When InAl3N2As2 [Cm, #8] is calculated with SOGGA, the D(E) averaged from about 0.2 eV below to about 0.2 eV above EF is 0.111 states/eV per atom.
We ran DFT-r2SCAN on BNbO4 [F-43m, #216] (ε_biax = -1% in the (001) plane) and found that its theoretical minimum direct band gap is 5.162 eV.
When MgCd2Sb2 [P-3m1] is calculated with DFT-HSE06, the D(E) averaged from about 0.2 eV below to about 0.2 eV above EF is 0.115 states/eV per atom.
When YAlP2 [P3m1, #156] is calculated with DFT-r2SCAN, the V/N is 25.6 Å3/atom.
We ran DFT-PBEsol on La3NOS2 [C2/m, #12] (+2.25% [100]/[010] shear strain) and found that its static k value is 18.3.
We ran DFT-r2SCAN on Sc2FeRuIn2 [Amm2, #38] (+3.6% [100] uniaxial strain) and found that its E(ε) − E(0) is 11.39 meV/atom and its uniaxial stress (+ tensile, − compressive) is 5.725 GPa.
We ran DFT-r2SCAN on Na2TeO4 [I-42m] and found that its V/N is 18.9 Å3/atom. As measured, Na2TeO4 (Pbcn) has a volume of 13.22 Å³/atom (diffraction).
We ran revPBE0+SOC on KNaCdSnS4 [I-4, #82] and found that its lowest zone-center optical phonon frequency (negative if imaginary) is 65.02 cm^-1.